crystal & system & method & remark & average volume per atom [Å³/atom] & observed \\
\hline
orthorhombic BTO & +2.4% equibiaxial strain in (001) & rigid-ion Morse (force field) & doubtful & 13.3 & unstrained BaTiO3 (Amm2): volume 12.87 Å³/atom (diffraction) \\